DFT results

* Nb<sub>2</sub>CS MAX phase (space group #194): GGA-PBEsol crystal density 7.162 g/cm³, avg. NN distance r<sub>NN</sub> 2.288 Å, cell parameter a 3.265 Å, lattice parameter c 11.55 Å, mean distance d<sub>avg</sub> of the 3 nearest atoms from the Nb site 2.187 Å [measured: a = 3.279, c = 11.49 Å (293 K, powder XRD)]
* CrN (space group #139), +1% uniaxial strain along [001]: GGA-PBEsol net magnetic moment μ 0.00 Bohr magnetons per atom
* Ge<sub>9</sub>Si (space group #119), -2.4% biaxial strain in the (001) plane: GFN1-xTB (tight binding) total energy per atom referenced to zero strain 9.768 meV/atom, mean in-plane stress σ<sub>∥</sub> (positive = tensile) -2.746 GPa
* Bi2Te3 (space group R-3m): GFN1-xTB (tight binding) average volume per atom 30.2 Å³ per atom [measured: volume = 33.95 Å³/atom (diffraction)]
* high quartz (SiO<sub>2</sub>): MACE-MPA-0 (machine-learned potential) ΔE relative to P43212 12.19 meV/atom
* Li<sub>6</sub>SbAsO<sub>8</sub> (space group #3): SevenNet-l3i5 (machine-learned potential) formation energy per atom -1.83 eV atom⁻¹
* CdSrPF (space group #129): revPBE+SOC computed energy band gap 1.33 eV
* Sc<sub>2</sub>BN<sub>3</sub> (space group #164): LDA (VWN) mean density of states in a window of roughly ±0.2 eV centred on E<sub>F</sub> 0.016 states/eV per atom
* VTaN<sub>2</sub> (space group #174), +1.5% uniaxial strain along [1-100]: GGA-PBEsol average volume per atom 10.2 Å³ per atom
* Hf2GeSiO8 (space group I-4), +3% biaxial strain in the (110) plane: GGA-PBE mean in-plane stress σ<sub>∥</sub> (positive = tensile) 10.08 GPa
* CuAu-I-type Ga<sub>2</sub>AsSb, +3% biaxial strain in the (001) plane, other dimensions held: PBE+D3(BJ) total energy per atom referenced to zero strain 17.79 meV/atom, mean in-plane stress σ<sub>∥</sub> (positive = tensile) 3.389 GPa
* Sn<sub>2</sub>SSe<sub>3</sub> (space group #156), +2% biaxial strain in the (0001) plane, other dimensions held: PBE+D3(BJ) total energy per atom referenced to zero strain 8.102 meV/atom, mean in-plane stress σ<sub>∥</sub> (positive = tensile) 2.503 GPa